DFT results

Crystal, Space group, System, Functional, Remark, Result, experiment
RuCuAl, #107, -, PBEsol, -, bulk modulus 189 GPa, -
Zr2Ag, #139, -, r²SCAN, -, lowest optical phonon at the zone centre (negative if imaginary) 115.6 cm⁻¹; resistivity from phonons at 300 K (in the basal plane) 27.79 μΩ cm; resistivity from phonons at 300 K (along c) 21.50 μΩ cm; electron-phonon coupling constant λ 0.331; electrons' mean free path at 300 K 7.692 nm, -
TiCu2Ga, #225, -, PET-OMAD-S (machine-learned potential), -, shear modulus (Hill average) 32.29 GPa; Young's modulus (Hill average) 89.59 GPa; elastic constant C11 141.4 GPa; elastic constant C12 127.9 GPa; elastic constant C44 78.21 GPa; Poisson's ratio (Hill average) 0.387, -
BeHgS2, #160, +2.4% uniaxial strain along [0001], PBEsol, -, longitudinal speed of sound in a polycrystal 4.278 km/s; transverse speed of sound in a polycrystal 2.274 km/s; elastic Debye temperature 281.9 K, -
YSc2GaN4, #65, on the lattice of YSc2InN4, PBEsol, -, calculated smallest direct gap 0.493 eV, -
B2NP, P-4m2, -1% uniaxial strain along [001], r²SCAN, -, lattice constant a 2.908 Å; lattice constant c 4.095 Å; density 3.194 g/cm³; mean distance to the nearest neighbour 1.735 Å; shortest distance from N to its first shell of neighbours 1.686 Å; longest distance from N to its first shell of neighbours 1.686 Å, -
β-AgI, P63mc, -, GFN1-xTB (tight binding), -, volume 36.0 Å³/atom, volume = 34.03 Å³/atom (diffraction)
rock-salt CaO, Fm-3m, at 20 GPa, GW (G₀W₀@PBE), -, calculated band gap 5.82 eV, "CaO (NaCl type, Fm-3m) at ambient pressure: band gap = 7.0 eV (approximate value)"
ordered Ga0.5Al0.5Sb, #166, -, PBEsol, -, density of states within about 0.2 eV of the Fermi level 0.536 states/eV per atom; mean Fermi velocity 9.013 10⁵ m/s, -
TaRuCN, P3m1, -, BLYP, doubtful: this method may have relaxed the cell to another structure than the given one, formation energy -0.18 eV/atom, -
rhombohedral NaN3, -, -, HSE06@PBE, -, calculated smallest direct gap 5.768 eV, -
half-Heusler TiPdGe, -, -, PBEsol, -, bulk modulus 150 GPa, -
zincblende ZnO, -, -4.5% uniaxial strain along [111], Tersoff (force field), -, volume 11.6 Å³/atom, unstrained ZnO (P63mc): volume = 11.80 Å³/atom (diffraction)
BeZnSeTe, #160, -2% biaxial strain in the (0001) plane, PBEsol, -, "elastic constant C33 138.1 GPa; elastic constant C44 29.21 GPa; energy relative to the unstrained cell 8.526 meV/atom; mean in-plane stress, positive in tension -2.878 GPa; Poisson's ratio (Hill average) 0.287; longitudinal speed of sound in a polycrystal 4.671 km/s", -
LiYTe2, #166, -, r2SCAN+rVV10, -, hole mass (harmonic mean over directions) 0.401 m_e, -
Sn2SiO4, Fd-3m, -, RPBE, -, volume 14.7 Å³/atom, -
calcite-type MgCO3, -, at 9 GPa, rev-vdW-DF2, -, volume 8.9 Å³/atom, "MgCO3 (R-3c) at ambient pressure: volume = 9.31 Å³/atom (297 K, diffraction)"
zincblende AlP, -, +0.5% biaxial strain in the (001) plane, GW (G₀W₀@PBE), -, calculated band gap 2.25 eV, "unstrained AlP (F-43m): band gap = 2.45 eV (300 K, indirect)"
hexagonal ReB2, -, -, r2SCAN+SOC, doubtful: it includes the strain energy of another functional's geometry, formation energy -0.43 eV/atom, -
SnF4, #139, -, MACE-MPA-0+D3(BJ) (machine-learned potential), -, volume 14.0 Å³/atom, volume = 13.01 Å³/atom (diffraction)
Pt2Si, #139, "+3% biaxial strain in the (001) plane, other dimensions held", PBEsol, -, "density of states within about 0.2 eV of the Fermi level 0.354 states/eV per atom; mean Fermi velocity 7.799 10⁵ m/s; Drude plasma energy (mean over directions) 6.723 eV; Drude plasma energy (in the basal plane) 5.798 eV; Drude plasma energy (along c) 8.267 eV; resistivity times mean free path, ρλ (mean over directions) 11.20 10⁻¹⁶ Ω m²", -
Ti2VB6, #166, -, LAK, doubtful: it includes the strain energy of another functional's geometry, formation energy -0.96 eV/atom, -
NaTlO2, #166, at 3 GPa, PBEsol, -, lowest optical phonon at the zone centre (negative if imaginary) 147.0 cm⁻¹; mean lattice thermal conductivity at 300 K 6.503 W/(m K); lattice thermal conductivity across the c axis at 300 K 7.482 W/(m K); lattice thermal conductivity along the c axis at 300 K 4.543 W/(m K); mean lattice thermal conductivity at 300 K with a single isotope of each element 6.512 W/(m K), -
GaN, -, "-3% uniaxial strain along [0001], other dimensions held", PBEsol, -, "energy relative to the unstrained cell 12.76 meV/atom; uniaxial stress, positive in tension -11.98 GPa", -
Mg3NF3, #221, -, PET-OMAD-S (machine-learned potential), without LO-TO splitting, highest zone-center phonon frequency 590 cm-1, -
BeZn3S4, P-43m, -, PBEsol, -, formation energy -0.87 eV/atom, -
ordered Sc0.5Al0.5N, #156, +0.8% biaxial strain in the (0001) plane, PBEsol, -, volume 12.3 Å³/atom, -
Li2CuSb, F-43m, -, rVV10, -, formation energy -0.39 eV/atom, -
Li3Sb, #225, at 3 GPa, SCAN, -, volume 16.2 Å³/atom, Li3Sb (Fm-3m) at ambient pressure: volume = 17.75 Å³/atom (diffraction)
CdHgS2, P3m1, -, r²SCAN, -, volume 25.8 Å³/atom, -
hexagonal ZnTe, #186, -, HSE06, -, calculated band gap 2.33 eV, "ZnTe (P63mc): band gap = 2.3 eV (nanostructure, micro-photoluminescence of single nanowires at room temperature)"
β-LiAl, -, at 10 GPa, PBEsol, -, volume 13.6 Å³/atom, -